crystal  space group  case  theory  result  measured
monoclinic Rb2SrSn2Se4  C2/m  -  r²SCAN  calculated max. energy gap near EF 0.980 eV; calculated HOMO-LUMO energy gap ΔEHL 0.980 eV  -
monoclinic Be2Cd2Zn3S7  Cm  -  RS-DDH  calculated max. energy gap near EF 3.511 eV; calculated HOMO-LUMO energy gap ΔEHL 3.511 eV  -
triclinic SrAg2SnS3Se  P1  neutral sulfur self-interstitial (S_i), 32 atoms/cell  DD-r2SCANH  calculated max. energy gap near EF 1.592 eV; calculated HOMO-LUMO energy gap ΔEHL 1.592 eV  -
Gd2SiO5  P21/c  -  HSE  calculated max. energy gap near EF 6.338 eV; calculated HOMO-LUMO energy gap ΔEHL 6.338 eV; highest spin magnetic moment among all atomic sites 6.881 Bohr magnetons  band gap 5.95 eV